SiGe (P21) / PET-OMat-S (machine-learned potential) / volume 22.0 Å³/atom
Al<sub>3</sub>YN<sub>4</sub> (P-43m) / DFT (r2SCAN) / volume 12.2 Å³/atom
27R-carborundum / DFT (r2SCAN) / volume 10.3 Å³/atom [measured: volume 10.34 Å³/atom (27-layer polytype, diffraction)]
Zn<sub>8</sub>S<sub>7</sub>Se (P3m1) / DFT (PBE) / volume 20.5 Å³/atom
Nb<sub>2</sub>S<sub>5</sub> (C2) / DFT (PBE) / volume 26.9 Å³/atom
VWO5 (Pnma) / PBE+U / volume 16.8 Å³/atom
ScTaO4 (P-4m2) / DFT (PBEsol) / volume 10.4 Å³/atom
TaPbO<sub>3</sub> (Pm-3m) / DFT (LDA) / volume 12.9 Å³/atom
MoBaS<sub>3</sub> (P6<sub>3</sub>/mmc), +1.6% isotropic strain within the (11-20) plane / SevenNet-l3i5 (machine-learned potential) / volume 23.3 Å³/atom
Sn<sub>2</sub>Li<sub>7</sub> (Cmmm), uniaxial [010] strain of +1% / DFT (PBEsol) / volume 17.3 Å³/atom [measured: unstrained Sn2Li7 (Cmmm): volume 17.84 Å³/atom (diffraction)]
WTi<sub>4</sub>C<sub>5</sub> (R-3m), uniaxial [0001] strain of -1% / DFT (PBEsol) / volume 9.9 Å³/atom
GaIn<sub>3</sub>H<sub>12</sub> (R-3m) / PBEsol+D3 / volume 15.3 Å³/atom